According to rVV10, SnGeSSe (space group Pm) ((001) plane strained biaxially by +3%) has a calculated minimum direct band gap of 0.948 eV.
At the GGA-PBE level, Zn2HfSiO6 (space group R3) shows a calculated minimum direct band gap of 3.534 eV.
According to HSE06@PBE, InAl3NAs3 (space group Cm) ((001) plane strained biaxially by +2%) has a calculated minimum direct band gap of 1.067 eV.
At the PBE0 level, Ba2ScNbO6 (space group Fm-3m) (fixed Ba2YNbO6 cell) shows a calculated minimum direct band gap of 4.708 eV.
According to HSE06@PBE, MgCdZn2O4 (space group Pm) (-1% axial strain in the [001] direction) has a calculated minimum direct band gap of 2.408 eV.
According to RPBE, LiTl2Bi3Se6 (space group C2/m) (+1.5% biaxial strain in the (010) plane) has a calculated minimum direct band gap of 0.840 eV.
According to HSE06@PBE, wurtzite GeC (at 4.5 GPa) has a calculated minimum direct band gap of 4.156 eV.
At the HSE06@PBE level, Zn4ZrGeSi2N8 (space group P1) shows a calculated minimum direct band gap of 4.083 eV.
According to HSE, TlScS2 (space group P6_3/mmc) ((0001) plane strained biaxially by +2%) has a calculated minimum direct band gap of 2.405 eV.
According to WC, Sr2HfZrO6 (space group P4/mmm) has a calculated minimum direct band gap of 3.484 eV.
At the GGA-PBE level, SrPbHf2O6 (space group Amm2) shows a calculated minimum direct band gap of 3.567 eV.
At the HSE06@PBE level, Ge5SiN8 (space group F-43m) ((001) plane strained biaxially by -3%) shows a calculated minimum direct band gap of 2.947 eV.
According to HSEsol, Tl4TiSnF12 (space group P-3m1) has a calculated minimum direct band gap of 4.915 eV.
According to GW (G0W0 from PBE), TiSiO4 (space group Cmmm) has a calculated minimum direct band gap of 2.783 eV.
According to HSE, SnSi5 (space group P3m1) (at 3 GPa) has a calculated minimum direct band gap of 1.091 eV.
According to GW (G0W0 from PBE), HAlO2 (space group Cmc2_1) ((010) plane strained biaxially by +1.6%) has a calculated minimum direct band gap of 8.005 eV.
At the PBE0 level, BiGaS3 (space group R3c) (at 0.5 GPa) shows a calculated minimum direct band gap of 2.342 eV.
According to HSE06@PBE, W4S7Se (space group Pm) ((001) plane strained biaxially by -2.4%) has a calculated minimum direct band gap of 1.674 eV.
At the HSE06@PBE level, anti-Ruddlesden-Popper Ba4Sb2O shows a calculated minimum direct band gap of 1.142 eV.
At the LDA level, Na2CaH2Cl2 (space group P4/mmm) shows a calculated minimum direct band gap of 2.220 eV.
At the PBE0@PBE level, LiBiNF (space group R3m) shows a calculated minimum direct band gap of 3.153 eV.
At the r2SCAN0 level, KScTi2O6 (space group Amm2) shows a calculated minimum direct band gap of 5.569 eV.
At the HSE06@PBE level, Ru4Ge3Si (space group R3) (-1.5% biaxial strain in the (0001) plane) (remark: doubtful: the k-points may have missed a band edge, or a crossing of bands) shows a calculated minimum direct band gap of 0.437 eV.
At the HSE level, Ga4PAs3 (space group Pmm2) (on the lattice of Al4PAs3) shows a calculated minimum direct band gap of 1.409 eV. Experiment gives Ga4PAs3 (alloy, F-43m) a band gap of 1.72 eV (film, photoluminescence).
According to HSE06@PBE, InGa5S6 (space group Cm) has a calculated minimum direct band gap of 2.372 eV.
According to PBE0@PBE, InGaAlSb3 (space group Cm) has a calculated minimum direct band gap of 1.591 eV.
According to r²SCAN, cubic perovskite YAlO3 (space group Pm-3m) has a calculated minimum direct band gap of 4.024 eV.
According to PBE+D3(BJ), HfPtS4 (space group P2/m) has a calculated minimum direct band gap of 0.917 eV.
According to HSEsol, Al4TeSe2S (space group P3m1) has a calculated minimum direct band gap of 2.094 eV.
According to GGA-PBEsol, Sr3O2Te (space group P-3m1) has a calculated minimum direct band gap of 0.350 eV.
According to GGA-PBE, SnSiO4 (space group Cmmm) (+1% equibiaxial strain in (001), other strain components zero) has a calculated minimum direct band gap of 1.929 eV.
According to HSE06@PBE, SnSiGe2O8 (space group P-1) ((001) plane strained biaxially by -0.5%) has a calculated minimum direct band gap of 3.852 eV.